Simulation summary

1. TaBiTe₄ (Pmn2₁), (100) surface, 5.8 Å film: DFT-PBEsol computed smallest direct gap 0.485 eV
2. Co₃Ir₃MoTi (Pm): DFT-PBEsol density of states within about 0.4 eV of the Fermi level 0.889 states/eV per atom
3. W3Mo2 (Fmmm), (010) surface, 4.5 Å film: DFT-r2SCAN work function 4.56 eV
4. CaGa2P2 (P63/mmc), neutral H interstitial, 30-atom cell, from the pure elements: DFT-PBE formation energy 1.52 eV
5. hcp zinc metal, (0001) surface, 12.0 Å film: DFT-PBE density of states within about 0.2 eV of the Fermi level 0.160 states/eV per atom
6. GaAlP₂O₈ (C2): WC (remark: doubtful: it includes the strain energy of another functional's geometry) energy of mixing from GaPO4 and AlPO4 in the C2221 structure 0.551 meV/atom
7. Ge₇Si₃ (R3m), neutral V(Si) (site 3 of 3), 30-atom cell, Ge-rich: DFT-PBE formation energy 2.53 eV
8. GaAl₃O₆ (R3), neutral V(O) (site 1 of 2), 40-atom cell, from the pure elements: DFT (LDA) (remark: doubtful: it includes the strain energy of another functional's geometry) formation energy 7.14 eV
9. AlGaInAs₃ (Cm), neutral In(Al) (site 2 of 2), 36-atom cell: HSEsol computed widest gap near the Fermi level 1.428 eV, computed gap between filled and empty levels 1.428 eV
10. MoPt2-type VPt2 (Immm), (010) surface, 3.8 Å film: DFT-PBE work function 5.22 eV
11. AgNi, film, in (110) orientation,, about 8 Å thick, with Au for the outermost Ag: DFT-PBEsol work function 5.25 eV
12. NiFeMn (Pmmm), (110) surface, 6.0 Å film: DFT-PBEsol (remark: doubtful) mean distance to the nearest neighbour 2.399 Å, distance between the film's outermost nuclei 4.047 Å, shortest distance between two atoms 2.330 Å
13. Ga₉Nb₂Zr (C2/m): PET-OMat-S (machine-learned potential) shear modulus (Hill average) 75.52 GPa, Young's modulus (Hill average) 185.1 GPa, highest zone-centre vibration of the computed cell 266.9 cm⁻¹
14. MoVN₂ (P3̄m1), (101̄0) surface, 9.6 Å film: DFT-r2SCAN computed band gap 0.00 eV
15. hcp hafnium metal (P6₃/mmc), (0001) surface, 22.7 Å film: WC computed band gap 0.00 eV [lab value: bulk Hf (P63/mmc): band gap = 0 eV (a metal, no gap)]
16. zinc-blende ZnS (F-43m), As substituting for S, 1 in 16: DFT-PBEsol lattice constant a 5.374 Å, mean distance from the doped site to its 4 nearest neighbours 2.372 Å, change in volume per atom 0.921 %
17. zinc-blende GaSb (F-43m), (110) surface, 17.6 Å film: rev-vdW-DF2 ionization potential 4.56 eV [lab value: ionisation energy = 4.76 eV (single crystal, (110) face, photoelectric threshold)]
18. InMg₄Sb (R3̄m), neutral Nᵢ, 24-atom cell, from the pure elements: DFT-r2SCAN (remark: doubtful: it includes the strain energy of another functional's geometry) formation energy -0.31 eV
19. Al₂GaInSc₂N₆ (C2): DFT-PBE formation energy -0.87 eV/atom
20. Cr2O3 (R-3c), neutral Cr vacancy, 40-atom cell: DFT-PBEsol net spin moment of the cell 0.000 μB, largest spin moment on one atom 2.171 μB
21. InGaAsSb (Pmm2), Ge(Ga), 12.5% Ge: DFT-PBE lattice constant a 4.366 Å, lattice constant b 4.413 Å, lattice constant c 6.248 Å, mean distance from the doped site to its 4 nearest neighbours 2.642 Å, change in volume per atom 0.772 %
22. GST-124 (R3̄m), neutral V(Ge), 28-atom cell: r²SCAN+SOC density of states within about 0.4 eV of the Fermi level 0.435 states/eV per atom
23. TlBi2 (P6/mmm), (11-20) surface, 11.5 Å film: DFT-PBE (remark: doubtful) density of states within about 0.2 eV of the Fermi level 0.459 states/eV per atom
24. lanthanum copper oxysulfide (P4/nmm), (100) surface, 6.0 Å film: RPBE computed smallest direct gap 1.446 eV [lab value: bulk LaCuOS (P4/nmm): band gap = 3.1 eV]
25. NiCoFe (C2/m): PET-OMat-S (machine-learned potential) shear modulus (Hill average) 79.54 GPa, Young's modulus (Hill average) 206.2 GPa [lab value: NiCoFe (alloy, Fm-3m): shear modulus = 65 GPa (isotropic average from single-crystal sound velocities), Young's modulus = 174 GPa (isotropic average from single-crystal sound velocities)]
26. Zr2CSn MAX phase (P63/mmc), Ga substituting for Sn, 25% Ga: DFT-r2SCAN lattice constant a 3.370 Å, lattice constant c 14.49 Å, mean distance from the doped site to its 12 nearest neighbours 3.170 Å, change in volume per atom -1.537 %
27. zinc silicon nitride (R3m), (112̄0) surface, 4.5 Å film: PBE+D3(BJ) computed band gap 1.01 eV
28. Ba₃P₄ (Cc), neutral V(Ba) (site 2 of 2), 28-atom cell: PBE+D3(BJ) (remark: doubtful: the moment doesn't fit the electron count, so bands are partly filled on this k-mesh) net spin moment of the cell 0.993 μB, largest spin moment on one atom 0.140 μB
29. manganese disulphide (Pa3̄), (001) surface, 5.4 Å film: DFT-PBE magnetic moment 1.00 μB/atom
30. GaAuS₂ (R3m), ultrathin sheet, 1 layer: revPBE+D3(BJ) density of states within about 0.2 eV of the Fermi level 0.190 states/eV per atom
31. RuW (R3̄m), (112̄0) surface, 5.5 Å film: r²SCAN+SOC work function 4.41 eV
32. CdMgS₂ (R3m), (112̄0) surface, 6.1 Å film: DFT-r2SCAN computed smallest direct gap 2.884 eV